DFT results

Pb2Zn3S4Se (R3m) was studied in PBE (remark: doubtful: it includes the strain energy of another functional's geometry), where its E_form equals -0.55 eV/atom.
Within r2SCAN, AuZr2 (I4/mmm) is found to have a lowest zone-centre optic mode frequency (negative when imaginary) of 88.73 cm^-1.
Li2NbPO6 (R3, rhombohedral) was studied in PBE, where its elastic constant C33 equals 116.0 GPa, its elastic constant C44 equals 17.98 GPa, its Voigt-Reuss-Hill Poisson ratio ν_VRH equals 0.296, its polycrystalline longitudinal sound velocity equals 6.133 km s⁻¹, its S-wave velocity of the polycrystalline material equals 3.299 km s⁻¹ and its Debye temperature (elastic) equals 511.6 K.
Within PBEsol, Cd3STe2 (P3m1, trigonal) is found to have a volume of 30.6 Å^3/atom.
Within GW (G₀W₀@LDA), B1 LiCl is found to have a calculated min. direct gap of 9.224 eV. In experiments on it, the band gap is 9.5 eV (approximate, exciton absorption not clearly separated, optical absorption).
epsilon-Ti2N (P42/mnm) (+3% uniaxial strain along [100], other dimensions held) was studied in PBE, where its lowest zone-centre optic mode frequency (negative when imaginary) equals 83.31 cm^-1.
Within RPBE, an atomically thin sheet of CaCdCl4 (in-plane uniaxial ε = +1.5%, ⊥ shortest lattice translation) is found to have a strain energy of 0.454 meV per atom and a uniaxial stress (tension positive) of 0.308 N/m.
Within r2SCAN, NbMoTiVSi4 (Pmm2, orthorhombic) (-1.2% biaxial strain parallel to (010)) is found to have a density of states within about 0.2 eV of the Fermi energy of 0.474 states/eV per atom.
Within WC, an atomically thin sheet of SrGeO2 is found to have a valence band maximum below the vacuum level of 3.27 eV.
Within PBEsol, Cd7HgS8 (Cm) is found to have an electron band mass of 0.10 m_e.
Within HSE06@PBE, Be3ZnO3Se (Pm, monoclinic) (-1.5% [100] uniaxial strain) is found to have a calculated min. direct gap of 1.399 eV.
spinel Fe2GeO4 was studied in optB88-vdW, where its density of states within about 0.4 eV of the Fermi energy equals 0.473 states/eV per atom, its spin polarisation of the electronic states near the Fermi level equals -98.74 % and its largest local spin magnetic moment μ_spin equals 3.552 μB. As measured, it has an ordered moment of 4.05 μB (for Fe, 1.8 K, neutron powder diffraction).